Simulation summary

At the EAM (force field) level, PdAg3 [#139] shows a volume of 16.3 Å³ per atom.

According to GGA-PBEsol, A-type Gd2O3 (biaxial ε_∥ = +0.5%, (0001) plane) has a calculated band gap of 2.99 eV. In the lab, unstrained Gd2O3 (Ia-3) shows a band gap of 5.6 eV.

At the GGA-PBE level, LiZnPS4 [#82] (pressure: 2 GPa) shows a volume of 20.7 Å³ per atom. Experiment gives LiZnPS4 (I-4) at ambient pressure a volume of 20.96 Å³/atom (diffraction).

At the PBE+D3(BJ) level, ZnO shows a shear modulus (Hill average) of 39.42 GPa, a Young's modulus (Hill average) of 107.7 GPa, an elastic constant C11 of 188.3 GPa, an elastic constant C12 of 114.7 GPa and an elastic constant C13 of 94.14 GPa. Experimentally, ZnO (P63mc) has a shear modulus of 43 GPa (wurtzite, Voigt average from measured single-crystal stiffnesses), a Young's modulus of 124 GPa (wurtzite), a C11 of 210 GPa (single crystal), a C12 of 121.1 GPa (single crystal) and a C13 of 104 GPa (zincite, single crystal, 298 K).

At the r²SCAN level, CsInS2 [I4/mcm] shows a lowest optical phonon at the zone centre (negative if imaginary) of 44.41 cm⁻¹, a mean electronic relative permittivity of 4.295, a long-wavelength refractive index (mean over directions) of 2.072 and a birefringence (extraordinary less ordinary index) of 0.273.

According to MACE-MPA-0 (machine-learned potential), In3Al3P5As [#25] has an elastic Debye temperature of 359.2 K.

According to GGA-PBE, Zr2TiSiO8 [Cmmm] (-2% uniaxial strain along [100]) has a volume of 11.0 Å³ per atom.

At the PET-OMat-S (machine-learned potential) level, GdRu2 [Fd-3m] (+1.2% biaxial strain in the (001) plane) shows a volume of 18.1 Å³ per atom.